Computed values

* ErAsO4 (I41/a): r2SCANh magnetic moment 0.50 μB/atom
* ordered Sc0.5Ga0.5N (P3m1, trigonal), at 6 GPa: PET-MAD-S 1.6 (machine-learned potential) volume 12.4 Å³/atom
* Cs3O4Rh (I4/mmm, tetragonal): vdW-DF2 calculated band gap 0.00 eV
* HfSe6Te2Zr3 (P3m1, trigonal), at 3 GPa: r2SCAN+D3(BJ) lattice constant a 3.759 Å, lattice constant c 24.30 Å, density 6.596 g/cm³, mean distance to the nearest neighbour 2.695 Å, shortest distance from Zr to its first shell of neighbours 2.646 Å, longest distance from Zr to its first shell of neighbours 2.878 Å
* AlAs6BGa4 (P3m1, trigonal): r2SCAN meta-GGA shear modulus (Hill average) 49.46 GPa, Young's modulus (Hill average) 122.7 GPa, elastic constant C11 145.8 GPa, elastic constant C12 46.77 GPa, elastic constant C13 36.97 GPa
* CZr4 (Pm-3m, cubic): PET-OMat-S (machine-learned potential) shear modulus (Hill average) 49.08 GPa, Young's modulus (Hill average) 129.3 GPa, elastic constant C11 183.8 GPa, elastic constant C12 85.45 GPa, elastic constant C44 49.02 GPa, Poisson's ratio (Hill average) 0.318
* Ba3Sr2CdO6 (C2): HSE06 hybrid DFT calculated band gap 3.80 eV
* FeCo2Ga (P4/mmm): HSE06 hybrid DFT (remark: doubtful: it includes the strain energy of another functional's geometry) formation energy -0.28 eV/atom [expt.: FeCo2Ga (Fm-3m): formation enthalpy = -103 kJ/mol (give or take 0.027, at 298 K, by direct synthesis calorimetry)]